In<sub>2</sub>Na (P6<sub>3</sub>/mmc, no. 194) by PET-MAD-S 1.6 (machine-learned potential) => volume 26 Å³/atom
Al<sub>2</sub>TaTi (I4/mmm, no. 139) by GGA-PBE => volume 16 Å³/atom
Ge<sub>2</sub>Si (I4<sub>1</sub>/amd, no. 141), +3% biaxial strain in the (001) plane by optB86b-vdW => volume 23 Å³/atom
CV<sub>2</sub> (P-3m1, no. 164) by GGA-PBEsol => volume 11 Å³/atom; vs observed: CV2 (Pbcn): volume = 10.99 Å³/atom (diffraction)
D022 Al<sub>3</sub>Ti (I4/mmm, no. 139), at 3 GPa by GGA-PBEsol => volume 15 Å³/atom
ordered BaSe<sub>0.5</sub>S<sub>0.5</sub> (P4/mmm, no. 123) by GGA-PBEsol => volume 34 Å³/atom
ordered Sr<sub>0.5</sub>Ca<sub>0.5</sub>O (P4/mmm, no. 123) by DFT-LDA => volume 15 Å³/atom
Au<sub>2</sub>Na (Fd-3m, no. 227) by GGA-PBE => volume 21 Å³/atom; vs observed: volume = 20.16 Å³/atom (diffraction)
CSi (P3m1, no. 156), +0.75% biaxial strain in the (0001) plane by r²SCAN+D4 => volume 11 Å³/atom; vs observed: unstrained CSi (R3m): volume = 10.36 Å³/atom (diffraction)
CN<sub>2</sub>VZr<sub>2</sub> (I4mm, no. 107) by GGA-PBEsol => volume 11 Å³/atom
B32 AlLi, -1% biaxial strain in the (001) plane by GGA-PBEsol => volume 16 Å³/atom
CsCl-type HfOs by rev-vdW-DF2 => volume 17 Å³/atom; vs observed: volume = 16.99 Å³/atom (diffraction)
AsNSr<sub>3</sub> (Pm-3m, no. 221) by WC => volume 26 Å³/atom
MgHgS2 (P-4m2), +1% biaxial strain in the (001) plane by DFT-LDA => volume 23 Å³/atom
cubic H<sub>2</sub>Lu, +2.25% biaxial strain in the (001) plane by vdW-DF-cx => volume 10 Å³/atom; vs observed: unstrained H2Lu (Fm-3m): volume = 10.62 Å³/atom (diffraction)
cubic CdF<sub>2</sub>, +1.6% biaxial strain in the (001) plane by r²SCAN => volume 13 Å³/atom; vs observed: unstrained CdF2 (Fm-3m): volume = 13.03 Å³/atom (diffraction)